- ordered Sn₀.₅Si₀.₅Ge₄C in Cm, (010) biaxial strain, ε = +1.6%: DFT-PBE near-Fermi-level density of states (DOS, window half-width ≈ 0.4 eV) 0.106 states/eV per atom
- tetragonal HfO₂, (001) biaxial strain, ε = -3%: DFT-PBEsol εzz (z normal to the (001) plane) 1.537 %
- ordered RuBr₁.₅I₁.₅ in Amm2, (100) biaxial strain, ε = -0.8%: PBE+D3(BJ) calculated band gap Eg 0.00 eV
- SnBaP₂O₈ in C2/m: SevenNet-0+D3(BJ) (machine-learned potential) mean atomic volume 14.3 Å³ per atom; vs expt.: volume = 14.13 Å³/atom (293 K, diffraction)
- Ti₂ScKO₆ in P4/mmm, constrained to the KScNb₂O₆ lattice: DFT-PBEsol calculated band gap Eg 1.28 eV
- ScBN2 in Cm, -2% biaxial strain in the (001) plane: DFT-PBE effective mass of electrons 0.75 m_e
- Ge₂Si in Imma, [001], [100] shear strain component = +2.25%: Tersoff (force field) elastic strain energy 2.338 meV/atom, τ 1.531 GPa
- Ag2Cu2SeTe in P4mm: PET-OMAD-S (machine-learned potential) formation energy 0.00 eV/atom